crystal, space group, system, functional, remark, result, experiment
TaB, Cmcm, +1.5% [001] uniaxial strain, CHGNet 0.3.0 (machine-learned potential), -, atomic volume 11.3 Å3/atom, unstrained TaB (Cmcm): volume 11.21 Å³/atom (diffraction)
Nb8Te3Se, I4mm, -, rVV10, -, enthalpy of formation -0.30 eV per atom, -
Cd₄SeTe₃, P4/mmm, -, SevenNet-0 (machine-learned potential), -, enthalpy of formation -0.34 eV per atom, -
AgCsI₂, P4/nmm, -, DD-r²SCANH, -, calculated minimum direct band gap 4.310 eV, -
Au₅Cr, P2/m, -, r²SCAN+rVV10, not the ground state, DOS within ~0.2 eV of E_F 0.325 states/eV per atom; spin polarization near the Fermi level 2.33 %; maximum spin magnetic moment on a single atom 3.964 Bohr magnetons, -
RbC₂O₂, C2/m, -, PBEsol, -, calculated minimum direct band gap 2.750 eV, -
Lu₄Te₃S₃, Pm, -, HSE06, doubtful: the cell and its end members may not have kept one structure, Lu₂Te₃–Lu₂S₃ mixing energy (P21/m endmembers as reference) 32.77 meV atom⁻¹, -
Pt₂WTi₃, P4/mmm, -, HSE06, -, DOS within ~0.2 eV of E_F 0.572 states/eV per atom, -